| Compound | Symmetry | System | Method | Remark | Result | experiment |
|---|---|---|---|---|---|---|
| ZrPCl | P3m1, #156 | +1.6% (0001) biaxial strain | PBE+D3(BJ) | - | lowest Γ-point phonon frequency excluding acoustic modes (imaginary reported as negative) 129.6 cm⁻¹; average high-frequency dielectric constant 9.586; directionally averaged long-wavelength refractive index 3.096 | - |
| MnZnO2 | P3m1 | no spin | DFT (PBEsol) | doubtful | energy difference ΔE with respect to the ferromagnetically initialised state 1364 meV per Mn atom | - |
| Ga5As3Sb2 | R3m | - | DFT (PBE) | - | a-axis length 4.204 Å; lattice parameter c 51.47 Å; crystal density 5.167 g/cm3; average nearest-neighbour interatomic distance 2.528 Å; shortest center-to-vertex distance in the As coordination polyhedron 2.485 Å; maximum distance from As to its first-shell neighbors 2.549 Å | - |
| LaTaO4 (lanthanum orthotantalate) | P-4m2, #115 | - | DFT (r2SCAN) | doubtful | directionally averaged hole effective mass (harmonic mean) 6.791 m₀ | - |
| PbF2 | Fm-3m | - | DFT (PBE) | - | average electron effective mass 0.68 m₀ | - |
| TiFePdSi2 | I-4m2, #119 | lattice fixed to that of ZrFePdSi2 | DFT (PBE) | - | average nearest-neighbour interatomic distance 2.456 Å; mean distance between the titanium site and the 16 closest atoms 3.058 Å | - |
| NbWReS6 | - | sheet | DFT (PBE) | - | a-axis length 3.207 Å; unit-cell edge length b 16.65 Å; average nearest-neighbour interatomic distance 2.412 Å; height difference Δz between the highest and lowest atoms 3.210 Å; shortest center-to-vertex distance in the Nb coordination polyhedron 2.458 Å; maximum distance from Nb to its first-shell neighbors 2.463 Å | - |
| MgZn3Te4 | P63mc | - | DFT (PBEsol) | - | average electron effective mass 0.11 m₀ | - |
| defect chalcopyrite CdIn2Te4 | I-4 | - | DFT (PBEsol) | - | volume 34 Å3/atom | volume = 34.10 Å³/atom (diffraction) |
| TiSiC2 | P3m1, #156 | - | DFT (PBEsol) | - | incompressibility 191 GPa | - |
| MnZn4S5 | P3m1, #156 | P3m1-ordered, unlike-pair fraction 20% | PBE+U | - | magnetization M 0.5 μB per atom | - |
| CdZnSSe | P3m1 | +1.12% shear strain between [0001] and [11-20] | PBE+D3(BJ) | - | ΔE vs. the undeformed cell 0.169 meV atom⁻¹; shear stress 0.191 GPa | - |
| Cd2AsI | P3m1, #156 | - | PET-OMAD-S+D3(BJ) (machine-learned potential) | - | incompressibility 32 GPa | - |
| CdZnP2S6 | C2 | -1% biaxial strain in the (001) plane | PET-OMat-S+D3(BJ) (machine-learned potential) | - | ΔE vs. the undeformed cell 1.799 meV atom⁻¹; mean biaxial stress (tension positive) -1.421 GPa | - |
| Pt2NiCu3 | Cm | -2% biaxial strain in the (001) plane | SevenNet-0 (machine-learned potential) | - | volume 13 Å3/atom | - |
| L21 LuCu2In | - | - | DFT (PBE) | - | electronic DOS in a window of about ±0.2 eV centered on the Fermi energy 0.351 states/eV per atom; Fermi-surface average of v_F 7.175 10⁵ m/s; intraband plasma frequency ω_p (isotropic average) 5.188 eV; orientationally averaged ρλ figure of merit 13.81 10⁻¹⁶ Ω m² | - |